mercury telluride (HgTe) (P3221), ε_biax = -2% in the (0001) plane; PET-OMat-S+D3(BJ) (machine-learned potential) (remark: without LO-TO splitting); top optical phonon: 166 cm⁻¹ [observed: HgTe (zinc blende, F-43m): highest zone-centre phonon 116 cm⁻¹ (film, 1.5 K, resonant Raman scattering)]